First-principles data

Task: estimate the PET-OMat-S (machine-learned potential) result for cubic TiCoBi (F-43m).
Answer: polycrystalline longitudinal sound velocity 4.621 km s⁻¹, aggregate shear-wave velocity V_S 2.476 km s⁻¹ and Debye temperature Θ_D from the average sound velocity 312.4 K

Q: What does DFT (r2SCAN) give for cubic ReNi7 (Fm-3m) (remark: doubtful)?
A: The polycrystalline longitudinal sound velocity is 5.709 km s⁻¹, the aggregate shear-wave velocity V_S is 2.916 km s⁻¹ and the Debye temperature Θ_D from the average sound velocity is 436.7 K.

Q: What does MACE-MPA-0 (machine-learned potential) give for cubic PbO (Fm-3m)?
A: The polycrystalline longitudinal sound velocity is 3.680 km s⁻¹, the aggregate shear-wave velocity V_S is 1.794 km s⁻¹ and the Debye temperature Θ_D from the average sound velocity is 227.5 K.

Q: What does DFT-PBEsol give for SrCo3B (Imma)?
A: The polycrystalline longitudinal sound velocity is 5.278 km s⁻¹, the aggregate shear-wave velocity V_S is 2.787 km s⁻¹ and the Debye temperature Θ_D from the average sound velocity is 382.1 K.

Task: estimate the DFT-PBEsol result for orthorhombic ordered Co2Si0.5Ge0.5 (Pmc2_1) (on the lattice of Ru4SiGe).
Answer: polycrystalline longitudinal sound velocity 3.976 km s⁻¹, aggregate shear-wave velocity V_S 2.304 km s⁻¹ and Debye temperature Θ_D from the average sound velocity 321.9 K

Task: estimate the vdW-DF-C09 result for cubic ZrRuFeGe (F-43m).
Answer: polycrystalline longitudinal sound velocity 5.705 km s⁻¹, aggregate shear-wave velocity V_S 2.913 km s⁻¹ and Debye temperature Θ_D from the average sound velocity 399.9 K

Q: What does DFT (r2SCAN) give for GeTe2 (Pa-3)?
A: The polycrystalline longitudinal sound velocity is 2.905 km s⁻¹, the aggregate shear-wave velocity V_S is 1.251 km s⁻¹ and the Debye temperature Θ_D from the average sound velocity is 133.7 K.

Task: estimate the MACE-MPA-0 (machine-learned potential) result for CsCl-type UAs.
Answer: polycrystalline longitudinal sound velocity 3.387 km s⁻¹, aggregate shear-wave velocity V_S 1.500 km s⁻¹ and Debye temperature Θ_D from the average sound velocity 181.9 K

Q: What does DFT-PBEsol give for trigonal CsMnBiCl6 (P312)?
A: The polycrystalline longitudinal sound velocity is 2.608 km s⁻¹, the aggregate shear-wave velocity V_S is 1.273 km s⁻¹ and the Debye temperature Θ_D from the average sound velocity is 131.6 K.

Task: estimate the DFT (r2SCAN) result for tetragonal HfPtMn (I4mm).
Answer: polycrystalline longitudinal sound velocity 4.024 km s⁻¹, aggregate shear-wave velocity V_S 2.087 km s⁻¹ and Debye temperature Θ_D from the average sound velocity 270.6 K

Task: estimate the PET-OMat-S (machine-learned potential) result for cubic ZrAuCuIn (F-43m).
Answer: polycrystalline longitudinal sound velocity 3.878 km s⁻¹, aggregate shear-wave velocity V_S 1.722 km s⁻¹ and Debye temperature Θ_D from the average sound velocity 219.3 K

Task: estimate the PET-OMAD-S (machine-learned potential) result for cubic Au3PS4 (P-43m).
Answer: polycrystalline longitudinal sound velocity 3.578 km s⁻¹, aggregate shear-wave velocity V_S 1.267 km s⁻¹ and Debye temperature Θ_D from the average sound velocity 156.8 K

Task: estimate the DFT (r2SCAN) result for Fe7Co (I4/mmm).
Answer: polycrystalline longitudinal sound velocity 5.928 km s⁻¹, aggregate shear-wave velocity V_S 3.051 km s⁻¹ and Debye temperature Θ_D from the average sound velocity 449.4 K

Task: estimate the PET-OMat-S (machine-learned potential) result for cubic Ca2ZnGe (Fm-3m) (on the lattice of Ca2ZnSn).
Answer: polycrystalline longitudinal sound velocity 4.111 km s⁻¹, aggregate shear-wave velocity V_S 2.598 km s⁻¹ and Debye temperature Θ_D from the average sound velocity 283.4 K

Q: What does DFT (r2SCAN) give for Mn2SiSe4 (I-42m) (remark: doubtful: it relaxed to a cell whose proportions differ from the given one's by over 8%)?
A: The polycrystalline longitudinal sound velocity is 3.537 km s⁻¹, the aggregate shear-wave velocity V_S is 1.818 km s⁻¹ and the Debye temperature Θ_D from the average sound velocity is 204.8 K.

Task: estimate the MACE-MPA-0 (machine-learned potential) result for cubic Ba2CaUO6 (Fm-3m).
Answer: polycrystalline longitudinal sound velocity 5.020 km s⁻¹, aggregate shear-wave velocity V_S 2.729 km s⁻¹ and Debye temperature Θ_D from the average sound velocity 352.9 K

Task: estimate the PET-OMAD-S (machine-learned potential) result for LaAg5 (F-43m).
Answer: polycrystalline longitudinal sound velocity 3.640 km s⁻¹, aggregate shear-wave velocity V_S 1.765 km s⁻¹ and Debye temperature Θ_D from the average sound velocity 217.9 K

When GaN (P63mc) is measured, the transverse speed of sound is 4.44 km/s (from the single-crystal elastic constants). When GaN (wurtzite, P63mc) is measured, the longitudinal speed of sound is 8 km/s and the Debye temperature is 600 K.
Task: estimate the PET-MAD-S 1.6 (machine-learned potential) result for rock-salt GaN (Fm-3m).
Answer: polycrystalline longitudinal sound velocity 7.829 km s⁻¹, aggregate shear-wave velocity V_S 4.492 km s⁻¹ and Debye temperature Θ_D from the average sound velocity 704.2 K

Q: What does hybrid DFT (HSE06) give for L12-ordered AgCu3?
A: The polycrystalline longitudinal sound velocity is 4.287 km s⁻¹, the aggregate shear-wave velocity V_S is 2.124 km s⁻¹ and the Debye temperature Θ_D from the average sound velocity is 298.1 K.

Task: estimate the DFT (r2SCAN) result for cubic ordered LuAs0.25P0.75 (Pm-3m).
Answer: polycrystalline longitudinal sound velocity 4.719 km s⁻¹, aggregate shear-wave velocity V_S 2.909 km s⁻¹ and Debye temperature Θ_D from the average sound velocity 343.8 K

Q: What does PET-OMat-S (machine-learned potential) give for W3Pt (Pm-3n) (on the lattice of V3Pt)?
A: The polycrystalline longitudinal sound velocity is 5.660 km s⁻¹, the aggregate shear-wave velocity V_S is 2.481 km s⁻¹ and the Debye temperature Θ_D from the average sound velocity is 346.7 K.

Task: estimate the PET-MAD-S 1.6 (machine-learned potential) result for cubic Cs2TaBr6 (Fm-3m).
Answer: polycrystalline longitudinal sound velocity 2.086 km s⁻¹, aggregate shear-wave velocity V_S 1.226 km s⁻¹ and Debye temperature Θ_D from the average sound velocity 123.8 K

In experiments on Se (P3121) at ambient pressure, the Debye temperature is 151.7 K (0 to 4.5 K, calorimetric). In experiments on Se (amorphous) at ambient pressure, the longitudinal speed of sound is 1.83 km/s and the transverse speed of sound is 0.96 km/s (290 K).
Task: estimate the PET-OMat-S (machine-learned potential) result for cubic Se (Pm-3m) (at 1.5 GPa).
Answer: polycrystalline longitudinal sound velocity 3.348 km s⁻¹, aggregate shear-wave velocity V_S 0.728 km s⁻¹ and Debye temperature Θ_D from the average sound velocity 88.13 K

Q: What does DFT-PBEsol give for Mn2AlGa (P4/mmm)?
A: The polycrystalline longitudinal sound velocity is 6.217 km s⁻¹, the aggregate shear-wave velocity V_S is 3.519 km s⁻¹ and the Debye temperature Θ_D from the average sound velocity is 498.9 K.

As measured, Co (P63/mmc) has a transverse speed of sound of 3.1 km/s (293 K) and a Debye temperature of 452 K (calorimetric). As measured, Co (hcp, P63/mmc) has a longitudinal speed of sound of 5730 m/s, or 5.73 km/s (293 K).
Q: What does PET-OMat-S (machine-learned potential) give for cubic Co (Pm-3n)?
A: The polycrystalline longitudinal sound velocity is 5.339 km s⁻¹, the aggregate shear-wave velocity V_S is 2.387 km s⁻¹ and the Debye temperature Θ_D from the average sound velocity is 360.2 K.

Q: What does DFT-PBEsol give for orthorhombic Sr2CrO3H (Immm) (remark: not the ground state)?
A: The polycrystalline longitudinal sound velocity is 6.442 km s⁻¹, the aggregate shear-wave velocity V_S is 3.723 km s⁻¹ and the Debye temperature Θ_D from the average sound velocity is 530.7 K.

Task: estimate the PET-OMat-S (machine-learned potential) result for cubic Mn3Sn (Pm-3m) (remark: not the ground state).
Answer: polycrystalline longitudinal sound velocity 6.205 km s⁻¹, aggregate shear-wave velocity V_S 3.493 km s⁻¹ and Debye temperature Θ_D from the average sound velocity 497.3 K

Q: What does DFT (r2SCAN) give for orthorhombic FeMn2Si2 (Immm)?
A: The polycrystalline longitudinal sound velocity is 6.463 km s⁻¹, the aggregate shear-wave velocity V_S is 3.692 km s⁻¹ and the Debye temperature Θ_D from the average sound velocity is 524.8 K.

Task: estimate the DFT-PBEsol result for orthorhombic La2S2HF (Ama2).
Answer: polycrystalline longitudinal sound velocity 5.354 km s⁻¹, aggregate shear-wave velocity V_S 3.033 km s⁻¹ and Debye temperature Θ_D from the average sound velocity 381.8 K

Task: estimate the DFT-PBEsol result for hexagonal La2Pt8NiPd (P6/mmm).
Answer: polycrystalline longitudinal sound velocity 4.413 km s⁻¹, aggregate shear-wave velocity V_S 2.280 km s⁻¹ and Debye temperature Θ_D from the average sound velocity 291.2 K

Q: What does GFN1-xTB (tight binding) give for cubic Pt7Al (Fm-3m)?
A: The polycrystalline longitudinal sound velocity is 3.419 km s⁻¹, the aggregate shear-wave velocity V_S is 0.882 km s⁻¹ and the Debye temperature Θ_D from the average sound velocity is 118.3 K.

Q: What does DFT (r2SCAN) give for FePt4Zn (P4/mmm)?
A: The polycrystalline longitudinal sound velocity is 4.329 km s⁻¹, the aggregate shear-wave velocity V_S is 2.069 km s⁻¹ and the Debye temperature Θ_D from the average sound velocity is 284.4 K.